First-principles data

PBE0 predicts that Ir2S3 (iridium(III) sulfide) (space group Pbcn, orthorhombic) has an a of 8.451 Å, a b lattice parameter of 6.001 Å and a c of 6.144 Å.
r²SCAN+D3 predicts that calcium aluminum tungsten oxide (Ca4Al6WO16) (space group I-43m, cubic) (remark: D3 may have made this false) has an a of 9.332 Å. Measurements on it find a = 9.29 Å (diffraction).
HSE06+D3 gives KCu4AsS4 (space group P2_1, monoclinic) an a of 6.455 Å, a b lattice parameter of 6.279 Å, a c of 9.365 Å and an interaxial angle β of 102.73 degrees.
r²SCAN gives tolbachite (copper(II) chloride) an a of 6.972 Å, a b lattice parameter of 3.295 Å, a c of 6.844 Å and an interaxial angle β of 119.22 degrees. Experimentally, CuCl2 (C2/m) has a = 6.904, b = 3.3, c = 6.824 Å (298 K, powder X-ray diffraction, on the paper's own axes).
r²SCAN gives CsCl-type cesium bromide (space group Pm-3m, cubic) an a of 4.324 Å. As measured, it has a = 4.29 Å (CsCl type (B2), 298 K).
revPBE gives monoclinic indium tantalate an a of 4.912 Å, a b lattice parameter of 5.917 Å, a c of 5.245 Å and an interaxial angle β of 91.45 degrees. As measured, it has a = 4.826, b = 5.775, c = 5.155 Å (wolframite, powder XRD, on the paper's own axes).
optB86b-vdW gives barium gallium selenide (Ba2GaSe4) (space group P2_1/c, monoclinic) an a of 13.232 Å, a b lattice parameter of 6.438 Å, a c of 20.570 Å and an interaxial angle β of 104.46 degrees. In experiments on it, a = 13.239, b = 6.431, c = 20.643 Å (single crystal, single-crystal X-ray diffraction, on the paper's own axes).
PBE gives LiBO2 (space group P21/c) an a of 5.697 Å, a b lattice parameter of 4.392 Å, a c of 6.705 Å and an interaxial angle β of 109.65 degrees. When LiBO2 (P21/c) is measured, a = 5.853, b = 4.346 Å (monoclinic, infinite BO2 chains, single crystal, P2_1/c setting, single-crystal XRD, on the paper's own axes).